Calculated properties

SrAl2O4 (P21) was studied in HSE06, where its unit-cell parameter a equals 5.163 Å, its b-axis lattice constant equals 8.828 Å, its c equals 8.466 Å and its lattice parameter β equals 93.55 degrees. In experiments on SrAl2O4 (P21), a = 8.447, b = 8.816, c = 5.163 Å (diffraction, on the paper's own axes).
monoclinic Bi3FeMo2O12 (C2/c, #15) was studied in LDA, where its unit-cell parameter a equals 16.662 Å, its b-axis lattice constant equals 11.374 Å, its c equals 5.212 Å and its lattice parameter β equals 107.94 degrees.
Within PBE, K6Yb3P5S20 (C2/c) is found to have a unit-cell parameter a of 27.718 Å, a b-axis lattice constant of 12.871 Å, a c of 25.780 Å and a lattice parameter β of 118.22 degrees.
Sn4As3 (R-3m) was studied in AM05, where its unit-cell parameter a equals 4.080 Å and its c equals 35.889 Å. In experiments on it, a = 4.09, c = 36.06 Å (laitakarite type).
marcasite-type RuAs2 (Pnnm, #58) was studied in rVV10, where its unit-cell parameter a equals 5.544 Å, its b-axis lattice constant equals 6.314 Å and its c equals 3.053 Å. When it is measured, a = 5.428, b = 6.183, c = 2.969 Å (diffraction, on the paper's own axes).
Within vdW-DF2, C14 TiCr2 is found to have a unit-cell parameter a of 4.958 Å and a c of 7.932 Å. Measurements on it find a = 4.932, c = 7.961 Å (MgZn2 type (C14), high-temperature phase).
Within revPBE, Nb4AlC3 MAX phase is found to have a unit-cell parameter a of 3.157 Å and a c of 24.402 Å. Experiment gives it a = 3.123, c = 24.109 Å (413 MAX phase).
cubic PrH2 (Fm-3m, #225) was studied in r2SCAN+D4, where its unit-cell parameter a equals 5.537 Å. Experiment gives PrH2 (Fm-3m) a = 5.517 Å (fcc).
wurtzite CdS (P6_3mc, #186) was studied in PBE+D3, where its unit-cell parameter a equals 4.144 Å and its c equals 6.744 Å. In experiments on CdS (P63mc), a = 4.16, c = 6.756 Å (wurtzite).
orthorhombic LaNiC2 (Amm2, #38) was studied in PBEsol, where its unit-cell parameter a equals 3.950 Å, its b-axis lattice constant equals 4.526 Å and its c equals 6.033 Å. In the lab, it shows a = 3.956, b = 4.563, c = 6.204 Å (on the paper's own axes).
orthorhombic YNiAl2 (Cmcm, #63) was studied in r2SCAN0, where its unit-cell parameter a equals 4.009 Å, its b-axis lattice constant equals 10.318 Å and its c equals 6.795 Å.
Within LDA, monoclinic Pb7O4(BO3)Br3 (C2/c, #15) is found to have a unit-cell parameter a of 15.756 Å, a b-axis lattice constant of 8.816 Å, a c of 20.850 Å and a lattice parameter β of 96.89 degrees.
Within vdW-DF3-opt2, stannite Cu2CdSnSe4 is found to have a unit-cell parameter a of 5.866 Å and a c of 11.508 Å. Experiment gives Cu2CdSnSe4 (I-42m) a = 5.832 Å (tetragonal).
Within HSEsol, BaGd2CuO5 (Pnma) is found to have a unit-cell parameter a of 12.174 Å, a b-axis lattice constant of 5.660 Å and a c of 7.160 Å. In experiments on it, a = 12.321, b = 5.724, c = 7.226 Å (diffraction, on the paper's own axes).
Within HSE06, PbCl2-type BaI2 is found to have a unit-cell parameter a of 8.946 Å, a b-axis lattice constant of 5.396 Å and a c of 10.816 Å. When it is measured, a = 8.922, b = 5.304, c = 10.695 Å (quoted from Brackett et al., on the paper's own axes).
corundum-type Mg4Ta2O9 (P-3c1, #165) was studied in PBE+D3, where its unit-cell parameter a equals 5.170 Å and its c equals 14.049 Å. In the lab, it shows a = 5.161, c = 14.043 Å.